Calculated properties

* C54-TiSi2, -1.5% [010] uniaxial strain: DFT-PBE average volume per atom 14 Å³ per atom [experimental value: unstrained TiSi2 (Fddd): volume = 14.14 Å³/atom (diffraction)]
* MgZnTe2 (space group No. 156): DFT (LDA) average volume per atom 29 Å³ per atom